First-principles data

tetragonal lithium lead nitride (LiPbN) (P4_2/mmc) by PET-MAD-S 1.6 (machine-learned potential) -> elastic stiffness constant C11 105.2 GPa, elastic stiffness constant C12 35.31 GPa, elastic stiffness constant C13 49.06 GPa, elastic stiffness constant C33 124.9 GPa, elastic stiffness constant C44 -6.42 GPa
Ga3AsSb2 (I-4m2), +2.4% uniaxial strain along [001] by MACE-MPA-0+D3(BJ) (machine-learned potential) -> lowest optical-branch frequency at the BZ center (negative for an imaginary mode) 53.58 1/cm
tetragonal Ga2GeO6Zn (I4/m) by r2SCAN+rVV10 -> electron effective mass m* 0.40 m₀
AlTaO4 (Cmmm) by r²SCAN -> crystal density 7.284 g cm⁻³, mean nearest-neighbour distance 1.939 Å, unit cell dimension a 6.384 Å, lattice parameter b 6.493 Å, length of lattice vector c 2.991 Å, ⟨d⟩ from the Al site to its 6 NNs 1.932 Å; vs experiment: AlTaO4 (alumotantite, Pbcn): density = 7.47 g/cm³
Sc6C5N (C2/m) by optB88-vdW -> D(E) averaged from about 0.4 eV below to about 0.4 eV above EF 0.588 states/eV per atom
trigonal strontium titanium iodide (SrTiI2) (P-3m1) by SevenNet-l3i5 (machine-learned potential) -> volume per atom 30.4 Å^3/atom
hexagonal hafnium tungsten carbide (HfW3C2) (P6_3/mmc), +2% (0001) biaxial strain by PBEsol -> unit cell dimension a 3.099 Å, length of lattice vector c 19.40 Å, crystal density 15.52 g cm⁻³, mean nearest-neighbour distance 2.282 Å, smallest first-neighbour distance of hafnium 3.024 Å, longest Hf–neighbour distance in the first coordination sphere 3.099 Å
CuPt-ordered Ga0.5Al0.5As (R3m), +1% (0001) biaxial strain by PBE+D3(BJ) -> volume per atom 23.2 Å^3/atom
orthorhombic potassium zinc chromium fluoride (KZnCrF6) (Imma) by r²SCAN -> net magnetic moment μ 0.33 μB/atom
cubic barium lanthanum iron oxide (BaLaFe2O6) (Fm-3m), AFM, alternating (111) planes by PBEsol -> D(E) averaged from about 0.2 eV below to about 0.2 eV above EF 0.299 states/eV per atom, maximum atom-resolved spin moment 3.210 Bohr magnetons, relative energy vs. the run started from ferromagnetic order 264.9 meV per Fe atom
CuCr4FeS8 (F-43m) by LDA -> calculated band gap Eg 0.00 eV
SrCaTi2O6 (I-42m) by r²SCAN -> calculated smallest direct gap 2.602 eV
NiS (Fm-3m), +0.5% biaxial strain in the (001) plane by BLYP -> volume per atom 14.4 Å^3/atom; vs experiment: unstrained NiS (R3m): volume = 14.02 Å³/atom (diffraction)
hexagonal indium gallium aluminum oxide (In2GaAlO6) (P-6m2) by LDA -> calculated band gap Eg 1.50 eV
trigonal In3NP2 (P3m1) by PBEsol (remark: doubtful) -> Hill-averaged shear modulus GH 25.70 GPa, aggregate Young's modulus Y (VRH) 69.40 GPa, elastic stiffness constant C11 110.3 GPa, elastic stiffness constant C12 59.41 GPa, elastic stiffness constant C13 54.29 GPa, elastic stiffness constant C33 139.4 GPa
cubic tungsten cobalt boride (W2Co21B6) (Fm-3m) by PBE -> maximum atom-resolved spin moment 1.620 Bohr magnetons
hexagonal indium manganese oxide (InMnO3) (P6_3/mmc), spin-unpolarized by PBEsol -> D(E) averaged from about 0.2 eV below to about 0.2 eV above EF 0.891 states/eV per atom, total energy relative to the ferromagnetically initialized calculation 1116 meV per Mn atom
Hg4S3Se (Pm) by PBEsol -> ΔHf -0.17 eV atom⁻¹
tetragonal strontium calcium ruthenium oxide (SrCaRu2O6) (I-42m), +1.5% (100) biaxial strain by PBE -> length of lattice vector c 8.123 Å, crystal density 5.767 g cm⁻³, mean nearest-neighbour distance 2.108 Å, smallest first-neighbour distance of ruthenium 1.999 Å, longest Ru–neighbour distance in the first coordination sphere 2.031 Å, lattice strain perpendicular to the (100) planes -1.475 %
TaNb5N6 (C2/m), -1% biaxial strain in the (001) plane by PBEsol -> unit cell dimension a 15.90 Å, lattice parameter b 3.045 Å, length of lattice vector c 5.446 Å, crystal density 9.721 g cm⁻³, mean nearest-neighbour distance 2.146 Å, smallest first-neighbour distance of nitrogen 2.093 Å
HfOS (P213) by PBEsol -> orientationally averaged effective hole mass (harmonic average) 0.583 m₀, Hill-averaged shear modulus GH 61.75 GPa, aggregate Young's modulus Y (VRH) 163.4 GPa, elastic stiffness constant C11 232.5 GPa, elastic stiffness constant C12 115.1 GPa
Fe2PtPd3Ni2 (Pmm2) by PBEsol -> net magnetic moment μ 1.14 μB/atom
B2 AlPd (Pm-3m) by PBEsol -> D(E) averaged from about 0.2 eV below to about 0.2 eV above EF 0.315 states/eV per atom
3R-molybdenum(IV) selenide by PBE+D3(BJ) -> lowest optical-branch frequency at the BZ center (negative for an imaginary mode) 168.4 1/cm
ordered GaSe0.5S0.5, freestanding sheet by HSE06 -> calculated band gap Eg 3.20 eV
BeTe (Fm-3m) by PBE -> volume per atom 19.2 Å^3/atom
hexagonal SiC (carborundum) (P-6m2), +2% [1-100] uniaxial strain, lateral dimensions fixed by r2SCAN+rVV10 (remark: without LO-TO splitting) -> highest-frequency Γ mode without LO–TO splitting 988 1/cm; vs experiment: unstrained SiC (3-layer polytype, F-43m): highest zone-centre phonon = 795 cm⁻¹ (Raman)
monoclinic ordered W0.5Mo0.5Si2 (C2/m), +2.25% (001) biaxial strain by PBE -> D(E) averaged from about 0.2 eV below to about 0.2 eV above EF 0.122 states/eV per atom, ΔE vs. the undeformed cell 20.23 meV per atom, average in-plane stress (σxx + σyy)/2 (tensile > 0) 10.15 GPa
orthorhombic Mn2IrCu intermetallic (Pmmm), [100] axis strained uniaxially by -2.4% by PBE -> longest Mn–neighbour distance in the first coordination sphere 2.663 Å, average lateral strain 0.524 %
rhombohedral ordered Si0.5Ge0.5 (R3m), -3% (11-20) biaxial strain by HSE06 -> calculated smallest direct gap 1.152 eV
Zr3TiO8 (Pm-3m) by r2SCAN+D3(BJ) -> ΔHf -3.54 eV atom⁻¹
titanium vanadium oxide (TiVO4), freestanding sheet, biaxial strain ε∥ = +1.6% by PBEsol -> D(E) averaged from about 0.2 eV below to about 0.2 eV above EF 0.579 states/eV per atom, spin polarization near EF 99.91 %, maximum atom-resolved spin moment 0.775 Bohr magnetons, ΔE vs. the undeformed cell 6.872 meV per atom, mean normal membrane stress (tension positive) 2.782 N/m